| Formula | Space group | System | Theory | Remark | Result | measured |
|---|---|---|---|---|---|---|
| LiTiPtAl | No. 216 | - | PBE0 | - | calculated band gap 2.4 eV | - |
| Sc2Ag3 | I4/mmm | at 5 GPa | GGA-PBEsol | - | calculated band gap 0.0 eV | - |
| MoCoSi | No. 189 | - | r2SCAN meta-GGA | - | energy of formation -0.4 eV/atom | - |
| AgTlGeSe4 | No. 82 | at the lattice parameters of AgInGeSe4 | r2SCAN meta-GGA | without LO-TO splitting | top optical phonon 270 cm-1 | - |
| Au2ZnSiS2Se2 | No. 5 | - | r2SCAN meta-GGA | without LO-TO splitting | top optical phonon 456 cm-1 | - |
| ordered Nb3Al0.5Ga0.5 | No. 200 | - | PET-OMat-S (machine-learned potential) | - | volume 18 Å³/atom | - |
| SrAu4Sb | No. 216 | - | r2SCAN meta-GGA | - | energy of formation -0.4 eV/atom | - |
| Sn2TiS3Se3 | No. 156 | - | r2SCAN+D3(BJ)-ATM | - | volume 24 Å³/atom | - |
| MgZnTe2 | P-4m2 | -1.2% uniaxial strain along [001] | TM | - | volume 30 Å³/atom | - |
| MgCd2Te3 | No. 164 | - | r2SCAN meta-GGA | - | volume 28 Å³/atom | - |
| NaCdPTe4 | I-4 | - | mBJ | - | mean electron mass 1.79 m_e | - |
| Ti3Pd2Zn | P4mm | - | GGA-PBEsol | - | energy of formation -0.5 eV/atom | - |
| wurtzite CdSe | No. 186 | [1-100] axis strained uniaxially by +1% | MACE-MPA-0+D3(BJ) (machine-learned potential) | - | energy relative to the unstrained cell 0.294 meV/atom; uniaxial stress, positive in tension 0.329 GPa | - |
| isoferroplatinum (FePt3) | - | +3% strain along [110], no Poisson relaxation | AM05 | not the ground state | density of states within about 0.2 eV of the Fermi level 1.225 states/eV per atom; mean Fermi velocity 2.866 10⁵ m/s; spin polarisation near the Fermi level -44.27 %; largest spin moment on one atom 3.268 μB | unstrained FePt3 (Pm-3m): ordered moment 3.3 μB (for Fe) |
| B2PSb | No. 160 | - | PET-OMAD-S (machine-learned potential) | - | lowest optical phonon at the zone centre (negative if imaginary) 79.23 cm⁻¹ | - |
| In4Al3P6As | No. 160 | - | PET-OMAD-S (machine-learned potential) | - | bulk modulus 70 GPa | - |
| KNaGa2Si2 | P4mm | - | r2SCAN meta-GGA | - | calculated band gap 0.0 eV | - |
| Hf3Si2 | No. 127 | +1% equibiaxial strain in (001) | r2SCAN meta-GGA | - | strain normal to the (001) plane -1.091 % | - |
| CsZn4BiAs2 | No. 123 | +2% strain along [001], no Poisson relaxation | TASK | - | calculated smallest direct gap 0.405 eV | - |
| GaBiIn2S6 | No. 8 | - | HSE06+D3(BJ) | - | energy of formation -0.7 eV/atom | - |
| Cd2BaP2 | I4/mmm | - | vdW-DF-C09 | - | calculated band gap 0.0 eV | Cd2BaP2 (P-3m1): band gap 1.46 eV (powder, photoluminescence) |
| C49 TiSi2 | Cmcm | +4.5% uniaxial strain along [001], other dimensions held | DFT-LDA | - | density of states within about 0.2 eV of the Fermi level 0.282 states/eV per atom; energy relative to the unstrained cell 26.29 meV/atom; uniaxial stress, positive in tension 13.14 GPa | - |
| V3Ge2Sn | No. 44 | - | AM05 | doubtful: it relaxed to a cell whose proportions differ from the given one's by over 8% | density of states within about 0.2 eV of the Fermi level 1.050 states/eV per atom; spin polarisation near the Fermi level 7.81 %; largest spin moment on one atom 0.866 μB | - |
| HfPt2Zn | No. 123 | - | GGA-PBEsol | - | density of states within about 0.2 eV of the Fermi level 0.560 states/eV per atom; shear modulus (Hill average) 59.92 GPa; Young's modulus (Hill average) 163.5 GPa; elastic constant C11 245.8 GPa; elastic constant C12 173.8 GPa; elastic constant C13 168.4 GPa | - |